DFT results

Compound  Space group  Case  Theory  Mean atomic volume [Å³ per atom]  measured
LiNbFePb intermetallic  F-43m  -  DFT-PBEsol  14.7  -
iridium gallium germanide Ir2GaGe  P21/c  superlattice with a 2 + 2 repeat  PET-OMat-S (machine-learned potential)  15.5  -
Hf2ZrScNb4 intermetallic  Cmm2  superlattice with a 1 + 1 repeat  PET-OMat-S (machine-learned potential)  20.6  -
cobalt aluminum gallium germanide Co4Al4GaGe  P-3m1  superlattice with a 2 + 2 repeat  DFT-PBEsol  13.4  -
hafnium tantalum oxide HfTaO4  P2/m  -  r2SCAN+D3(BJ)  12.7  -
TiTe  P-6m2  -  PET-MAD-S 1.6 (machine-learned potential)  21.4  TiTe (P63/mmc): volume 20.34 Å³/atom (diffraction)
manganese cobalt nickel silicide Mn2CoNiSi2  P21/c  superlattice with a 2 + 2 repeat  DFT-r2SCAN  12.0  -
strontium nickel ruthenium germanide SrNiRuGe2  I-4m2  -  SevenNet-0 (machine-learned potential)  19.2  -
magnesium zinc mercury arsenide Mg4ZnHgAs4  P3m1  superlattice with a 1 + 1 repeat  DFT-PBEsol  20.6  -
cesium rubidium potassium arsenide Cs3RbK2As2  P3m1  -  DFT-r2SCAN  43.6  -
c-boron monophosphide  -  -  DFT (LDA)  11.4  volume 11.77 Å³/atom (diffraction)
Zr2Cu2SnSiP2  P-4m2  -  PET-MAD-S 1.6 (machine-learned potential)  16.4  -